Calculated properties

ordered Mg1.5Cd0.5NiTe3 (Pm); DFT (PBE); average distance from the Ni site to its 4 nearest neighbors: 2.589 Å
Fe2 Ni2 Pd3 Pt1 (Amm2), uniaxial strain ε = +1.2% along [010]; PET-OMat-S (machine-learned potential); strain energy per atom: 0.827 meV per atom; axial stress under uniaxial loading (tensile positive): 1.607 GPa
N2 V1 W1 (Pmm2), ε_biax = +0.8% in the (001) plane; TPSS; electronic density of states near the Fermi level (within about 0.2 eV): 0.474 states/eV per atom
ordered MoS0.5Se1.5 (P3m1); rev-vdW-DF2; volume: 20 Å^3/atom
β-Si3N4, at 3 gigapascals; HSE06@PBE; computed energy gap: 5.8 eV [measured: Si3N4 (amorphous) at ambient pressure: band gap = 5.0 eV (approximate value)]
CsBiZr2O6 (P4/mmm); SevenNet-l3i5 (machine-learned potential); volume: 15 Å^3/atom
Hf2GeSiO8 (Pm); HSE06@PBE; computed energy gap: 4.5 eV
6H-ZnS, P63mc starting geometry (form 2); DFT (r2SCAN); energy per atom referenced to form 1 in space group P63mc: -0.22 meV per atom
Mo5 W1 (P2/m), uniaxial strain ε = -1.5% along [100]; DFT (PBEsol); unit-cell parameter a: 2.676 Å; unit cell dimension b: 4.460 Å; lattice parameter c: 7.710 Å; theoretical density: 11.97 g/cc; ⟨dNN⟩: 2.676 Å; shortest center-to-vertex distance in the Mo coordination polyhedron: 2.676 Å
Cd6S5Se (P3m1); Stillinger-Weber (force field); volume: 25 Å^3/atom
L21 Ni2ZnGe, at 1.5 gigapascals; DFT (PBEsol); computed energy gap: 0.0 eV
ZrTiSi2 (P21/m); DFT (PBEsol); unit-cell parameter a: 5.138 Å; unit cell dimension b: 3.695 Å; lattice parameter c: 6.734 Å; theoretical density: 5.074 g/cc; ⟨dNN⟩: 2.529 Å; β (conventional cell): 91.25 deg
fcc Pt; TPSS; volume: 15 Å^3/atom [measured: volume = 15.09 Å³/atom (diffraction)]
Cd1 Co1 O3 (P4/mmm), initial space group P4/mmm; DFT (PBEsol); computed energy gap: 0.0 eV
C1 Ge1 Si1 Sn1 (Pmm2), at 12 gigapascals; DFT (r2SCAN); electronic density of states near the Fermi level (within about 0.2 eV): 0.218 states/eV per atom; Fermi-surface average of vF: 9.388 10⁵ m/s
C1 Ge4 Si5 (R3m); DFT (PBEsol); electronic density of states near the Fermi level (within about 0.2 eV): 0.091 states/eV per atom